Within hybrid DFT (HSE06), a neutral fluorine vacancy defect in Na3PoF in Pm-3m (40-atom host supercell) (remark: doubtful: the moment doesn't fit the electron count, so bands are partly filled on this k-mesh) is found to have a computed maximum bandgap in the neighbourhood of the Fermi energy of 0.940 eV, a computed E_LUMO − E_HOMO of 0.000 eV, a M_tot per cell of 0.750 μB and a maximum local spin moment of 0.012 μB.
A neutral Cl vacancy in Cs2LuAgCl6 in Fm-3m (40-atom cell) was studied in hybrid DFT (HSE06), where its computed maximum bandgap in the neighbourhood of the Fermi energy equals 2.126 eV, its computed E_LUMO − E_HOMO equals 1.467 eV, its M_tot per cell equals 1 μB and its maximum local spin moment equals 0.346 μB.
Within hybrid DFT (HSE06), Pb substituting for Ga (site 4 of 5) in In3Ga5P7As in Pmm2 (1 in 10) is found to have a computed maximum bandgap in the neighbourhood of the Fermi energy of 0.751 eV and a computed E_LUMO − E_HOMO of 0.000 eV.
Bi substituting for La in KLaS2 in R-3m (1 in 7) was studied in HISS, where its computed maximum bandgap in the neighbourhood of the Fermi energy equals 3.701 eV and its computed E_LUMO − E_HOMO equals 3.701 eV. Experimentally, KLaS2 (R-3m) has an optical gap of 3.82 eV (at room temperature, from the photoluminescence excitation spectrum, on a lightly Eu-doped single crystal).
Substitutional hafnium on the tantalum site in LiCu2TaSe4 (lithium copper tantalum selenide) in P-42m (1/4 substitution) was studied in hybrid DFT (HSE06), where its computed maximum bandgap in the neighbourhood of the Fermi energy equals 2.339 eV and its computed E_LUMO − E_HOMO equals 0.000 eV.
Within hybrid DFT (HSE06), Cd2ZnTe3 in Pm is found to have a computed maximum bandgap in the neighbourhood of the Fermi energy of 1.633 eV and a computed E_LUMO − E_HOMO of 1.633 eV.
PdSi3P2 in P1 was studied in M06-SX, where its computed maximum bandgap in the neighbourhood of the Fermi energy equals 0.378 eV and its computed E_LUMO − E_HOMO equals 0.378 eV.
Within hybrid DFT (HSE06), GeSi5 in Pm is found to have a computed maximum bandgap in the neighbourhood of the Fermi energy of 0.898 eV and a computed E_LUMO − E_HOMO of 0.898 eV.
Substitutional iridium on the tantalum site in orthorhombic LaTaO4 (1/4 substitution) was studied in AM05 (remark: doubtful), where its computed maximum bandgap in the neighbourhood of the Fermi energy equals 1.633 eV.
Substitutional antimony on the tin site (next to 2 S and 4 Se) in Pb3Sn2S4Se in I4mm (1/10 substitution) was studied in hybrid DFT (HSE06) (remark: doubtful: the k-points may have missed a band edge, or a crossing of bands), where its computed maximum bandgap in the neighbourhood of the Fermi energy equals 0.328 eV.
Ga4AlAsSb4 in Imm2 was studied in HISS+SOC, where its computed maximum bandgap in the neighbourhood of the Fermi energy equals 0.998 eV and its computed E_LUMO − E_HOMO equals 0.998 eV.
Within DSH, a neutral oxygen vacancy defect (site 2 of 3) in HfTiSi2O8 in C222 (48-atom host supercell) is found to have a computed maximum bandgap in the neighbourhood of the Fermi energy of 3.601 eV and a computed E_LUMO − E_HOMO of 3.601 eV.
Within DFT (LDA), MgCu2SiSe4 in I-42m is found to have a computed maximum bandgap in the neighbourhood of the Fermi energy of 0.589 eV and a computed E_LUMO − E_HOMO of 0.589 eV.
Within DFT-PBEsol, substitutional germanium on the silicon site in Cu2HgSiS2Se2 in Fmm2 (1/4 substitution) is found to have a computed maximum bandgap in the neighbourhood of the Fermi energy of 0.260 eV and a computed E_LUMO − E_HOMO of 0.260 eV.
A neutral copper antisite on the silver site in Ag2CuVTe4 (silver copper vanadium telluride) in P-42m (32-atom host supercell) was studied in r2SCAN-L, where its computed maximum bandgap in the neighbourhood of the Fermi energy equals 0.538 eV and its computed E_LUMO − E_HOMO equals 0.538 eV.
Within HSE12s, a neutral tellurium antisite on the cadmium site (next to 1 S and 3 Te) in Cd2Zn2STe3 in Pm (32-atom host supercell) is found to have a computed maximum bandgap in the neighbourhood of the Fermi energy of 0.832 eV.
Substitutional antimony on the tin site (site 2 of 2) in a sheet of HfSn2PtSe8 (hafnium tin platinum selenide) (1/6 substitution) was studied in r2SCAN+D3(BJ)-ATM, where its computed maximum bandgap in the neighbourhood of the Fermi energy equals 0.486 eV and its computed E_LUMO − E_HOMO equals 0.000 eV.
Within DFT (r2SCAN), a neutral rubidium antisite on the lanthanum site in Rb2LaBiSe4 (rubidium lanthanum bismuth selenide) in P2/m (32-atom host supercell) (remark: doubtful: the moment doesn't fit the electron count, so bands are partly filled on this k-mesh) is found to have a computed maximum bandgap in the neighbourhood of the Fermi energy of 1.988 eV and a computed E_LUMO − E_HOMO of 0.000 eV.
A neutral vacancy (site 3 of 4) in I in C2 (24-atom host supercell) was studied in DFT (LDA) (remark: doubtful: the moment doesn't fit the electron count, so bands are partly filled on this k-mesh), where its computed maximum bandgap in the neighbourhood of the Fermi energy equals 0.800 eV and its computed E_LUMO − E_HOMO equals 0.000 eV. When undoped I (Cmce) is measured, the band gap is 1.3 eV.
Substitutional silicon on the germanium site in LiScPtGe (lithium scandium platinum germanide) in F-43m (1/8 substitution) was studied in evGW@r2SCAN, where its computed maximum bandgap in the neighbourhood of the Fermi energy equals 1.397 eV and its computed E_LUMO − E_HOMO equals 1.397 eV.
Within r2SCANh, a neutral niobium vacancy defect in Li3Ba2NbN4 (lithium barium niobium nitride) in C2/c (60-atom host supercell) (remark: doubtful: a label or description may not fit the structure that was computed) is found to have a computed maximum bandgap in the neighbourhood of the Fermi energy of 1.459 eV, a computed E_LUMO − E_HOMO of 0.914 eV, a M_tot per cell of 5 μB and a maximum local spin moment of 1.008 μB.
Within hybrid DFT (HSE06), substitutional sodium on the strontium site (8-fold site) in beta-Sr2SiO4 (1/8 substitution) is found to have a computed maximum bandgap in the neighbourhood of the Fermi energy of 4.166 eV, a computed E_LUMO − E_HOMO of 1.755 eV, a M_tot per cell of 1 μB and a maximum local spin moment of 0.389 μB.
Gd2Ge2O7 in P1 was studied in HISS, where its computed maximum bandgap in the neighbourhood of the Fermi energy equals 6.468 eV, its computed E_LUMO − E_HOMO equals 6.468 eV and its maximum local spin moment equals 6.938 μB.
Substitutional antimony on the titanium site in Tl3TiOF5 in P1 (1/4 substitution) was studied in SOGGA, where its computed maximum bandgap in the neighbourhood of the Fermi energy equals 1.734 eV and its computed E_LUMO − E_HOMO equals 0.000 eV.